Computed values

| Crystal | Symmetry | Case | Method | Remark | Magnetic moment per atom [μB per atom] | measured |
|---|---|---|---|---|---|---|
| CuFeC2O6 | R-3 | - | DFT-r2SCAN | - | 0.50 | - |
| α-manganese monotelluride | - | - | DFT-PBE | not the ground state | 2.06 | - |
| MnTe2Zn | Pmmm, no. 47 | +2.25% biaxial strain in the (010) plane, other dimensions held | DFT-PBEsol | - | 0.00 | - |
| CsF10Fe3 | Pma2, no. 28 | - | PBE+U | - | 0.00 | - |
| Al2MnNi | P4/mmm, no. 123 | - | DFT (LDA) | - | 0.53 | Ni0.5Mn0.5Al (alloy, Pm-3m): saturation moment per atom 0.385 μB (4 K, vibrating sample magnetometry) |
| CoMo3 | Pm-3n, no. 223 | - | vdW-DF-C09 | - | 0.25 | - |
| LaMnZn2 | P4/mmm, no. 123 | - | SCAN | - | 0.89 | - |
| MnPSe3 | R-3 | +3% shear strain between [11-20] and [1-100] | DFT (LDA) | - | 0.00 | - |
| Co2Fe3Pt | P4/mmm, no. 123 | - | DFT-PBEsol | - | 2.00 | - |
| TiSi2C2Sn | P3m1 | at 4 GPa | DFT-PBEsol | - | 0.04 | - |
| Hg2Mn2N | Cmmm, no. 65 | on the lattice of Mg2Mn2N | AM05 | - | 0.00 | - |
| FeCoPtNi | Pmmm | - | vdW-DF-cx | - | 1.38 | Fe0.25Co0.25Ni0.25Pt0.25 (alloy, Fm-3m): saturation moment per atom 1.464 μB (magnetization isotherm at 50 K) |
| CrMoN2 | P3m1 | on the lattice of WMoN2 | DFT-PBE | - | 0.48 | - |
| Fe | Im-3m | - | DFT-PBE | - | 2.04 | saturation moment per atom 2.2 μB (bcc) |
| double perovskite Ba2NiMoO6 | Fm-3m | - | AM05 | - | 0.20 | - |
| Cu2MnInF7 | Imma | - | DFT-r2SCAN | - | 0.00 | - |
| lithium niobate-type FeO3Ti | - | - | PW91 | - | 0.80 | - |
| FeGeO4Tl | P2_13, no. 198 | - | PBE+U | - | 0.00 | - |
| WReSe2Te2 | P3m1 | - | DFT-HSE06 | - | 0.17 | - |
| Pb2FeTaO6 | Pmm2 | - | rVV10 | not the ground state | 0.40 | - |
| FeMnNi | Cm, no. 8 | +1.5% uniaxial strain along [010] | DFT-PBE | - | 0.00 | - |
| BrFePZn | Pm, no. 6 | +1.6% biaxial strain in the (100) plane, other dimensions held | DFT-PBE | - | 0.00 | - |
| SSeV | P-6m2, no. 187 | +2% biaxial strain in the (0001) plane, other dimensions held | DFT (LDA) | - | 0.20 | - |
| LaMnO3 | R-3c | - | RPBE | - | 0.80 | - |